| Compound | Space group | System | Theory | Remark | Calculated smallest direct gap [eV] | experiment |
|---|---|---|---|---|---|---|
| monoclinic ordered Hf₀.₅Zr₀.₅GeO₄ | P2, No. 3 | - | GGA-PBE | - | 3.031 | - |
| K2AgVS4 | Fddd | - | r²SCAN | - | 1.637 | - |
| cubic NaMgLaMoO₆ | F4̄3m, No. 216 | - | LDA | - | 1.848 | - |
| rhombohedral scandium aluminate (ScAlO₃) | R3̄, No. 148 | - | r²SCAN | - | 5.341 | - |
| Pb2TiHfO6 | P4/mmm | at 2 GPa | GGA-PBE | - | 1.558 | - |
| rhombohedral ordered Na₀.₅Li₀.₅Cl₀.₅Br₀.₅ | R3m, No. 160 | -1.5% [0001] uniaxial strain | MS2 | - | 5.322 | - |
| tetragonal ordered Hf₀.₅Zr₀.₅O₂ | P4̄m2, No. 115 | pressurized to 3 GPa | HSE06@PBE | - | 6.447 | - |
| trigonal Te | P3121 | +3% biaxial strain in the (0001) plane, other dimensions held | PBE+D3(BJ) | doubtful: the gap is so narrow that the bands may be crossed or inverted | 0.127 | unstrained Te (hexagonal, P3121): band gap = 0.34 eV |
| rhombohedral Al4C3 | R-3m | - | revPBE | - | 1.980 | - |
| monoclinic YScSi₂O₇ | C2, No. 5 | - | HSE | - | 6.688 | - |
| hexagonal ordered Cd₀.₈Hg₀.₂S | P6₃mc, No. 186 | - | HSE06@PBE | - | 1.569 | - |
| cubic gallium(III) arsenide | - | - | r2SCAN0 | - | 1.905 | band gap = 1.5 eV (0 K) |
| wolframite-type zinc tungstate | - | (100) plane strained biaxially by -2% | PBE0@PBE | - | 5.471 | - |
| cubic aluminum nitride (AlN) | F4̄3m, No. 216 | (111) biaxial strain, ε_∥ = +2%, ε_⊥ = 0 | HSE | - | 5.215 | AlN (F-43m): smallest direct gap = 5.93 eV (film, spectroscopic ellipsometry) |
| trigonal SnPtS₄ | P3̄m1, No. 164 | at the lattice parameters of SnPtSe₄ | GGA-PBEsol | - | 0.942 | - |
| ordered W₀.₅Mo₀.₅SeTe | - | sheet | GGA-PBEsol | - | 1.235 | - |
| wurtzite gallium(III) phosphide | P6₃mc, No. 186 | - | PBE+D3 | - | 1.327 | GaP (P63mc): band gap = 2.19 eV (nanostructure, film, 10 K, photoluminescence excitation) |
| monoclinic Ge₂Bi₂Te₅ | Cm, No. 8 | - | optB88-vdW | - | 0.311 | - |
| orthorhombic metatelluric acid (H₂TeO₄) | P2₁2₁2₁, No. 19 | (001) plane strained biaxially by -0.75% | PBE0@PBE | - | 4.333 | - |
| orthorhombic ordered Ga₀.₅Al₀.₅P₀.₅Sb₀.₅ | Pmm2, No. 25 | - | GW (G0W0@PBE) | doubtful: the step to a band edge, which was taken from another method's bands, may not hold here | 1.079 | - |
| NaLiTa2O6 | R32 | - | vdW-DF-cx | - | 2.991 | - |
| hexagonal Ge₃Hf₃N₈ | P6̄, No. 174 | - | HSE06@PBE | - | 2.732 | - |
| rutile HfO2 | P42/mnm | -0.8% biaxial strain in the (001) plane | GW (G0W0@PBE) | - | 5.815 | unstrained HfO2 (phase not stated): smallest direct gap = 5.9 eV |
| PbTiO3 | R3m | - | GW (G0W0@LDA) | - | 3.691 | - |
| InAlN2 | P3m1 | - | WC | - | 0.937 | Al0.5In0.5N (alloy, wurtzite, P63mc): optical gap = 2.56 eV (film, sputtered on sapphire, degenerate n-type 10^20-10^21 cm-3, Burstein-Moss shifted) |
| trigonal Be₃CS | P3m1, No. 156 | (0001) plane strained biaxially by -2.4% | HSE06@PBE | - | 3.081 | - |
| rhombohedral CsO₃Br | R3m, No. 160 | - | HSE | - | 5.373 | - |
| tetragonal double perovskite Sr₂CdWO₆ | I4/m, No. 87 | pressurized to 10 GPa | HSE06@PBE | - | 4.861 | - |
| SnSi3O8 | P2/m | +1.5% uniaxial strain along [001] | vdW-DF | - | 2.945 | - |
| cubic pyrochlore calcium pyrotantalate | - | (111) plane strained biaxially by +0.75% | HSE06@PBE | - | 4.299 | - |
| Sc7InN8 | P2/m | -3.6% uniaxial strain along [001] | r²SCAN | - | 0.602 | - |
| FeSi-type RuSi | P213 | -3% uniaxial strain along [111] | GGA-PBEsol | - | 0.258 | unstrained RuSi (P213): band gap = 0.26 eV (electrical transport) |